Computed values

With LDA, we obtain for a (1 0 0) slab of Ga2 Y1 Zn2 [I4/mmm] (film thickness 10.1 Å) an electron work function of 4.37 eV.

With HSE06, we obtain for tantalum on the zirconium site (site 4 of 4) in O11 Sr4 Zr4 [P1] (1 out of 8) (remark: doubtful: it includes the strain energy of another functional's geometry) a substitution energy of 2.99 eV.

With HSE12s, we obtain for a (010) thin film of Ni5 Si1 (thickness ~11 Å, Pt replacing the outermost Ni atoms) a net magnetization of 0.53 μB/atom.

With BEEF-vdW, we obtain for a 2D form of In1 Sb1 Te2 [P2₁/m] (number of layers: 2) an electron work function of 4.20 eV.

Calculations on Fe13 Ga3 [Amm2] with r²SCAN yield a ΔHf of -0.09 eV per atom.

Calculations on sulfur on the bromine site (next to 2 Ca) in Br4 Ca1 Rb2 [C2/m] (1 out of 20) with HSE06 yield a substitution energy of 2.60 eV.

Calculations on a (0 1 0) slab of Ba3 La1 O4 [Pmn2₁] (film thickness 7.6 Å) with LDA yield a calculated energy gap of 0.00 eV.

Calculations on Au1 Cs1 P1 Rb1 [Ama2] with PET-OMat-S+D3(BJ) (machine-learned potential) yield a ΔHf of -0.45 eV per atom.

With HLE17, we obtain for As [Imma] an electronic density of states near the Fermi level (within about 0.4 eV) of 0.090 states/eV per atom.

With optB86b-vdW, we obtain for gold on the antimony site (3-fold site) in As1 S2 Sb2 [C2/m] (1 out of 12) (remark: doubtful: it includes the strain energy of another functional's geometry) a substitution energy of 1.54 eV.

With HSE06, we obtain for the (010) surface of Ni2MoGe3 [Pmc21] (8.8 Å film) a calculated energy gap of 0.00 eV.

Calculations on Al2 Hf1 In2 Ti3 [I4mm] with RPA@r2SCAN yield a ΔHf of -0.31 eV per atom.

With N12-SX, we obtain for the (001) surface of KCN [Pmmn] (15.8 Å film) a valence band maximum below the vacuum level of 7.38 eV.

Calculations on a neutral Ta vacancy in TaFeCo4 [F-43m] (24-atom cell, from the pure elements) with PET-OMat-S (machine-learned potential) yield a ΔEf of 3.67 eV.

Calculations on a (10-10) slab of F3 Ir1 [R-3c] (film thickness 7.1 Å) with HSE06 yield an EA of 5.64 eV.

Calculations on the (110) surface of Sn3Se4 [C2/m] (7.6 Å film) with r²SCAN yield a calculated energy gap of 0.69 eV.

Calculations on CuTiGe [I4/mmm] with SevenNet-0 (machine-learned potential) yield a ΔHf of -0.44 eV per atom.

Calculations on Ni2 Pd1 [P-3m1] with PBEsol+DMFT yield a largest long-lived d-shell local moment in the paramagnetic state of 0.531 μB, a maximum instantaneous local moment of a d shell of 1.058 μB and a mass enhancement m*/m of 2.764.

Calculations on a neutral carbon vacancy (site 2 of 3) in C1 Hf1 N1 Zr1 [P3m1] (36-atom supercell, elemental reference states) with PET-OMAD-S (machine-learned potential) yield a ΔEf of 1.85 eV.

With HSE06, we obtain for monoclinic Cu₂GeS₃ a calculated energy gap of 1.45 eV. When it is measured, the band gap is 1.65 eV (powder, 295 K, quantum-efficiency edge).

Calculations on As1 Ga3 In1 P1 Sb2 [I2₁2₁2₁] with LAK (remark: doubtful: it includes the strain energy of another functional's geometry) yield a ΔE_mix vs. P-4m2 InGa₃P₂Sb₂ and P-4m2 InGa₃As₂Sb₂ of 0.122 meV/atom.

With r²SCAN, we obtain for a (10-10) slab of Al3 Co1 La3 Sn2 [P-62m] (film thickness 6.4 Å) a calculated energy gap of 0.00 eV.

With MS1, we obtain for Al1 Ga1 In2 N5 Sc1 [Cm] an electron effective mass of 0.23 mₑ.

Calculations on the (001) surface of Gd2ZrO5 [Cmcm] (5.4 Å film) with SevenNet-l3i5 (machine-learned potential) yield a surface formation energy of 1.13 J/m^2.